First-principles data

Experimentally, unstrained Ti (P63/mmc) has a volume of 17.66 Å³/atom (diffraction). With MS1, we obtain for hexagonal close-packed Ti (+1.5% biaxial strain parallel to (101̄0)) a volume of 17.6 A^3/atom.
Calculations on MgRuGa [Cmcm] with r2SCAN meta-GGA yield a volume of 15.7 A^3/atom.
Measurements on Ti3O (P-31c) find a volume of 13.72 Å³/atom (diffraction). With r2SCAN+D3(BJ)-ATM, we obtain for Ti₃O [R3̄c, rhombohedral] a volume of 13.4 A^3/atom.
With SevenNet-0 (machine-learned potential), we obtain for SnAuBa [P6̄m2, hexagonal] a volume of 32.7 A^3/atom.
Measurements on CdS (P63mc) find a volume of 25.12 Å³/atom (diffraction). With rSCAN, we obtain for wurtzite CdS a volume of 25.4 A^3/atom.
With r2SCAN meta-GGA, we obtain for InCu₂O₄ [I4₁/a, tetragonal] a volume of 10.3 A^3/atom.
With PET-MAD-S 1.6 (machine-learned potential), we obtain for B₃PAsSb [P3m1, trigonal] a volume of 14.4 A^3/atom.
With DFT-LDA, we obtain for SnPb₄S₃TeSe [Imm2, orthorhombic] a volume of 26.8 A^3/atom.
When CdLaCsTe3 (Cmcm) is measured, the volume is 39.28 Å³/atom (293 K, diffraction). With GGA-PBEsol, we obtain for CdLaCsTe₃ [Cmcm, orthorhombic] a volume of 38.6 A^3/atom.
With PET-OMAD-S+D3(BJ) (machine-learned potential), we obtain for BeSe [P4/nmm, tetragonal] a volume of 16.9 A^3/atom.
Calculations on Al₂CaBa₂As₄ [C2/m, monoclinic] with r2SCAN meta-GGA yield a volume of 27.1 A^3/atom.
With r2SCAN meta-GGA, we obtain for Au₄V [I4/mmm, tetragonal] (+1.5% biaxial strain parallel to (001)) a volume of 16.8 A^3/atom.